Simulation summary

cubic BaZrO3 (Pm-3m) | r2SCAN meta-GGA | shear modulus: 101 GPa | E: 250 GPa; vs experimental value: shear modulus 97.2 GPa (polycrystal, 96% dense, 298 K), Young's modulus 240.5 GPa (polycrystal, 96% dense, 298 K)
tetragonal LuNpO₄ (P4/mmm, #123) | r2SCAN meta-GGA (remark: the magnetic order is undecided) | magnetic moment per atom: 0.33 Bohr magnetons per atom
simple hexagonal Si | r2SCAN+rVV10 | mean atomic volume: 14.9 Å³/atom; vs experimental value: Si (Fd-3m): volume 20.02 Å³/atom (diffraction)
Pb2VMoO6 (P21/c) | r2SCAN+U | mean atomic volume: 12.4 Å³/atom
tetragonal BeCrO₄ (I4̄, #82) | r2SCAN+U | mean atomic volume: 14.8 Å³/atom
tetragonal Cl₄FPa (I4/m, #87) | r2SCAN meta-GGA | formation enthalpy: -2.49 eV atom⁻¹
rhombohedral K₄O₄STe (R3m, #160) | r2SCAN+rVV10 | magnetic moment per atom: 0.00 Bohr magnetons per atom
hexagonal CaCs₂I₆Y (P6̄m2, #187), species: I, start: crystal | r2SCAN meta-GGA (remark: the crystal is unstable) | decomposition energy for loss of solid I: 2.00 eV per I atom
CaCu(CO3)2 (P21/c) | r2SCAN meta-GGA | mass density: 3.45 g/cc | signed distance to the hull of all other phases (positive above): 11 meV/atom | E_coh: 5.61 eV atom⁻¹
Cu2S (P43212) | HSE06 hybrid DFT | computed minimum vertical gap between the valence and conduction bands: 1.89 eV; vs experimental value: Cu2S (γ (chalcocite), P21/c): smallest direct gap 1.83 eV (film, 300 K, transmission and reflection)
BeRe2O8 (P-3m1) | r2SCAN+rVV10 | formation enthalpy: -1.86 eV atom⁻¹
monoclinic Cl₃H₃O₂P₂ (Cm, #8) | r2SCAN+D4 | computed band gap: 4.72 eV
orthorhombic Ni₃O₄ (Pbam, #55) | r2SCAN+U | computed band gap: 0.95 eV
monoclinic LiO₂V (C2/m, #12) | r2SCAN+U | maximum local magnetic moment: 1.48 Bohr magnetons | magnetic polarization J: 0.00 T | energy of the lowest non-ferromagnetic order relative to the ferromagnetic state: -56 meV per magnetic atom
monoclinic F₈MnSb (C2, #5), double counting: following, kelvin: 600 | PBEsol+DMFT at 600 K, paramagnetic | band gap of the paramagnetic state from DMFT: 3.5 eV | maximum persistent local moment μ_loc (one Cartesian component, paramagnetic DMFT): 3.9 Bohr magnetons | largest equal-time local moment ⟨m_z²⟩^(1/2) from dynamical mean-field theory (DMFT): 3.98 Bohr magnetons
TaVNi2Sn2 (P63/mmc) | r2SCAN meta-GGA | shear modulus: 76 GPa | E: 197 GPa